DFT results

Formula; Space group; System; Theory; Remark; Result; lab value
Pb2Ta2CGe3; Pmm2; -; DFT (PBEsol); -; computed VBM–CBM gap 0.00 eV; -
PdRb2TeSe; Imm2; -; HSE06 hybrid DFT; -; computed minimum direct band gap 2.197 eV; -
Na5H4Cl; Immm; -; DFT (PBEsol); -; Debye temperature derived from elastic moduli 427.3 K; -
ZnCoRe2; P4mm; -; WC; -; "density of states within about 0.2 eV of the Fermi energy 0.770 states/eV per atom; mean Fermi velocity ⟨vF⟩ 2.781 10⁵ m/s; spin polarization around the Fermi energy 2.00 %; largest single-site spin moment (m_max) 0.857 μB"; -
In5Ga2P5As2; R3m; -0.75% biaxial strain in the (0001) plane; HSE06 hybrid DFT; -; lowest optical phonon frequency at Γ (imaginary shown as negative) 31.65 1/cm; -
NiGeO3; R3c; -; HSE06 hybrid DFT; not the ground state; largest single-site spin moment (m_max) 1.730 μB; -
KGeP; R3m; -; WC; doubtful: it includes the strain energy of another functional's geometry; E_form -0.31 eV per atom; -
Al3CuCo2; Cmmm; -; HSE12s; -; lowest optical phonon frequency at Γ (imaginary shown as negative) 89.93 1/cm; -
PNO; I212121; -; DFT (PBEsol); without LO-TO splitting; ω_max(Γ) 1255 1/cm; -
PtSn2Ti2S10; P-3m1; -; r2SCAN+rVV10; -; "D_calc 4.518 g/cm³; mean nearest-neighbour distance 2.475 Å; lattice constant a 3.546 Å; lattice parameter c 28.65 Å; mean distance between the titanium site and the 6 closest atoms 2.453 Å"; -
Y2Pd2O5; P42/m; -; PBEsol+DMFT; -; "maximum long-time d-shell magnetic moment in the paramagnetic phase 0.006 μB; largest instantaneous d-electron local moment 0.868 μB"; -
In2Ga2N3Sb; R3m; -; r2SCAN meta-GGA; -; E_form 0.03 eV per atom; -
Tl2Ga2In3P7; R3m; -; MS2; doubtful: it includes the strain energy of another functional's geometry; E_form -0.09 eV per atom; -
GaAl3N2As2; P3m1; -; DFT (PBEsol); -; volume per atom 16.2 Å3/atom; -
B11 AuTi; P4/nmm; +2.4% uniaxial deformation along [001]; HISS; -; volume per atom 16.7 Å3/atom; unstrained AuTi (Pm-3m): volume 17.23 Å³/atom (diffraction)
Cu3AgY2; P4mm; -; PET-OMat-S (machine-learned potential); -; lowest optical phonon frequency at Γ (imaginary shown as negative) 54.56 1/cm; -